Calculated properties

CaGe₂Te₃ (Immm) by DFT-PBEsol => calculated band gap 0.7 eV
rock-salt NbC (Fm-3m), +1.6% biaxial strain in the (110) plane, other dimensions held by DFT-PBEsol => calculated band gap 0.0 eV; vs experimental value: unstrained NbC (Fm-3m): band gap = 0 eV (a metal, no gap)
ScNbO4 (C2/c) by DD-RSH-CAM => calculated band gap 5.8 eV; vs experimental value: ScNbO4 (monoclinic wolframite-type, P2/c): band gap = 4.8 eV (powder, UV-vis diffuse reflectance)
Al₅AsGa₂P₆ (R3m), under an applied pressure of 1 GPa by r²SCAN+rVV10 => calculated band gap 1.6 eV
Ac₂O₄Zn (I4/mmm), biaxially strained by +1% in the (001) plane by AK13 => calculated band gap 2.4 eV
BiFeTe (P2₁/c) by DFT (r2SCAN) => calculated band gap 0.4 eV
Nb₃Ni₂ (P6₃/mmc) by HISS => calculated band gap 0.0 eV
AgAlBr₃F (P1) by SCAN+rVV10 => calculated band gap 3.3 eV
ordered Cd₀.₂Zn₀.₈Se₀.₆Te₀.₄ (Cm) by HISS => calculated band gap 2.1 eV
Al₂Ir₃Mn (P3̄m1), parallel spin configuration by DFT-PBEsol => calculated band gap 0.0 eV
Al₂CuNi₂Rh (Amm2) by DFT (r2SCAN) => calculated band gap 0.0 eV
CdAl2O4 (Imma), on the lattice of CdFe2O4 by DFT (LDA) => calculated band gap 1.5 eV
LiNi2Al (P4/mmm) by DFT (LDA) => calculated band gap 0.0 eV
Ni2PdCuSn4 (P-3m1) by hybrid DFT (HSE06) => calculated band gap 0.0 eV
C₁₂H₁₆CdN₂S₈ (C2/m), biaxially strained by +1.6% in the (010) plane by HSE06+D3(BJ) => calculated band gap 2.4 eV
Mn₈ReW₃ (P3m1) by DFT (LDA) => calculated band gap 0.0 eV
Ba₂MnO₃ (P3̄m1), under an applied pressure of 8 GPa by hybrid DFT (HSE06) (remark: doubtful: two programs disagree under PBEsol) => calculated band gap 2.3 eV
K3Na2AuO2Te (P-4m2) by TM => calculated band gap 1.4 eV
C₈H₉N₃O₂Se₂ (P1̄), at the lattice parameters of C₈H₉N₃O₂S₂ by rVV10 => calculated band gap 2.2 eV
CdPb₂S₂Se (Imm2), under +1.5% shear between [001] and [100] by hybrid DFT (HSE06) => calculated band gap 1.0 eV
C₄H₃Cl₂NS (P2₁/c), under an applied pressure of 3 GPa by TASK => calculated band gap 3.5 eV
C₂InSc₄Sn (P6̄m2) by GAM => calculated band gap 0.0 eV
AgCo₄Cu₂Ir (P3m1) by mBEEF => calculated band gap 0.0 eV
CdHgMgSe₃ (P3m1) by DFT (r2SCAN) => calculated band gap 0.7 eV